Computed values

formula & symmetry & method & V/N [Å^3/atom] & experiment \\
\hline
D023 MnPd3 & I4/mmm & DFT-PBE & 15 & volume = 14.83 Å³/atom (diffraction) \\
PbSeTe$_2$Zn$_2$ & Imm2 & DFT-PBEsol & 31 & - \\